r2SCAN+rVV10 run on CaGeSe2 (space group Pnma) finished: shear modulus μ = 14 GPa, elastic modulus = 36 GPa
r2SCAN+rVV10 run on (111) fcc metallic lead surface finished: electron work function = 3.63 eV [measured: work function = 3.8 eV ((111) face, 78 K, constant-current STS of field emission resonances)]
DD-RSH-CAM with spin-orbit coupling run on Ti2SnO6 (space group P-31m) finished: computed bandgap = 4.37 eV
an estimate of Ce³⁺'s light (r2SCAN+U ΔSCF and a learned potential's force constants) run on tetragonal Al3F19Sr5 (space group I4/m) finished: estimated Stokes shift for trivalent cerium = 0.37 eV, estimated FWHM of each of the two Ce³⁺ emission bands at 300 K = 234 meV
r²SCAN run on (10-11) rhombohedral GdPt5Sb surface (space group R-3) finished: surface energy γ = 1.34 J m⁻²
r2SCAN+rVV10, against HSE06's band edges run on orthorhombic silicon diselenide, phosphorus replacing silicon (P_{Si}) finished: ionisation energy of the defect's deepest level with respect to the closer band edge = 1.28 eV, depth of the impurity donor level below the bottom of the conduction band = 1.34 eV, acceptor transition level relative to the valence band maximum = 1.62 eV
r²SCAN run on Be2GeSiAs4 (space group I-4), (100) surface finished: Ead (intact H2, r2SCAN) = -0.17 eV
r2SCAN+rVV10 run on (100) monoclinic As2O4Sr surface (space group C2/m) finished: electron affinity Eea calculated with a semilocal XC functional = 2.14 eV, semilocal ionization energy = 6.04 eV
r²SCAN run on Zr6Ti4Al3Sb3 (space group P-62m) finished: V/N = 19.9 Å³ per atom
r2SCAN+rVV10 run on orthorhombic NTi4 (space group Cmmm) finished: V/N = 14.5 Å³ per atom
r2SCAN+rVV10 run on (10-2) monoclinic SrAl(HAsO4)(AsO4)·2H2O surface (space group P2_1) finished: VBM depth below vacuum = 7.14 eV
a fit to the RPA's screening (on r2SCAN's bands) run on orthorhombic N4WZn3 (space group Pmn2_1) finished: range-separation parameter of the model dielectric function = 1.40 Å⁻¹